Calculated properties

wurtzite zinc sulfide / LDA / calculated energy gap 2.20 eV; vs measured: band gap 3.91 eV (2H, 2 K, gap at Gamma)
tetragonal Ti2SnSrSe6 (space group P4/mmm) / r2SCAN (remark: doubtful) / mean density of states in a window of roughly ±0.2 eV centred on E_F 0.318 states/eV per atom
rhombohedral Ga2In2NAs3 (space group R3m) / PBE / mean density of states in a window of roughly ±0.2 eV centred on E_F 0.082 states/eV per atom
tetragonal Sn4Au3InCu4 (space group P4mm), +1.6% biaxial strain in the (001) plane / PBE / cell parameter a 4.355 angstrom / c 12.58 angstrom / ρ 9.983 g/cc / nearest-neighbor distance averaged over all atoms 2.733 angstrom / distance from gold to the closest atom in its first coordination shell 2.697 angstrom / longest center-to-vertex distance in the Au coordination polyhedron 3.251 angstrom
MoRu2Al (space group Fm-3m) / r2SCAN+rVV10 / min. optical phonon freq. at Γ (imag. as negative) 153.2 1/cm
SrPbTiSnSe6 (space group F-43m) / PBE / ρ 5.580 g/cc / nearest-neighbor distance averaged over all atoms 2.760 angstrom / cell parameter a 10.36 angstrom / ⟨d⟩ from the Se site to its 2 NNs 2.591 angstrom
Ta2GeSn (space group P3m1) / revTPSS / mean density of states in a window of roughly ±0.2 eV centred on E_F 1.317 states/eV per atom / average electron speed at the Fermi level 3.193 10⁵ m/s
Zr3TeSe3S2 (space group R3) / PET-OMAD-S (machine-learned potential) / min. optical phonon freq. at Γ (imag. as negative) 69.45 1/cm
tetragonal Ni4TiAs2 (space group P42/mnm), +3% uniaxial strain along [110] / MACE-MPA-0 (machine-learned potential) / ΔE vs. the undeformed cell 4.920 meV atom⁻¹ / uniaxial stress (+ tensile, − compressive) 3.866 GPa
hexagonal molybdenum phosphide (space group P-6m2), -2.4% biaxial strain in the (0001) plane / r2SCAN / mean density of states in a window of roughly ±0.2 eV centred on E_F 0.324 states/eV per atom / average electron speed at the Fermi level 7.196 10⁵ m/s
Au2Ge (space group P63/mmc) / LDA / mean density of states in a window of roughly ±0.2 eV centred on E_F 0.275 states/eV per atom
monoclinic Ge2BiSbTe5 (space group Cm) / MACE-MPA-0 (machine-learned potential) / min. optical phonon freq. at Γ (imag. as negative) -79.84 1/cm
rhombohedral Ge2Bi2Te5 (space group R3m) / rev-vdW-DF2 / cell volume per atom 31.8 A^3/atom
SnPbSe2 (space group R-3m), -2.4% biaxial strain in the (10-10) plane / PET-MAD-S 1.6 (machine-learned potential) / cell volume per atom 27.9 A^3/atom
monoclinic PbAu2S3 (space group Cc) / PBEsol / calculated lowest direct bandgap 0.330 eV
monoclinic Ni3PdSi4 (space group Pm) / MACE-MPA-0 (machine-learned potential) / incompressibility 159 GPa
alpha-cristobalite-like carbon dioxide / PBEsol (remark: without LO-TO splitting) / maximum zone-center phonon frequency (no LO-TO splitting) 1242 1/cm; vs measured: CO2 (alpha-CO2 (cubic), Pa-3): highest zone-centre phonon 2344 cm⁻¹ (film, 65 K, infrared transmission spectroscopy)
B1 aluminum nitride, at 3 GPa / PBE / electron effective mass 0.41 m0
rhombohedral CdHgSeTe (space group R3m) / SevenNet-l3i5+D3(BJ) (machine-learned potential) / c44 8.46 GPa / VRH Poisson's ratio 0.387 / longitudinal acoustic velocity (polycrystalline average) 2.845 km/s / polycrystalline transverse sound velocity 1.221 km/s / Debye temperature from elastic wave velocities 129.4 K
monoclinic GaRu2P (space group P21), -1% uniaxial strain along [001] / PBEsol / ΔE vs. the undeformed cell 0.776 meV atom⁻¹ / uniaxial stress (+ tensile, − compressive) -1.788 GPa
Al2MoO6 (space group P42/mnm) / r2SCAN / orientationally averaged effective hole mass (harmonic average) 1.718 m0 / Voigt–Reuss–Hill shear modulus 136.0 GPa / Hill-averaged Young's modulus 341.8 GPa / c11 321.6 GPa / c12 199.0 GPa
cubic Ag4ReEr (space group F-43m) / PET-OMat-S (machine-learned potential) / incompressibility 101 GPa
monoclinic VTa3Ti4C8 (space group C2/m), +1.2% uniaxial strain along [001] / r2SCAN / ΔE vs. the undeformed cell 2.259 meV atom⁻¹ / uniaxial stress (+ tensile, − compressive) 5.887 GPa
PtSnTe4, 2D sheet / r2SCAN / calculated lowest direct bandgap 0.689 eV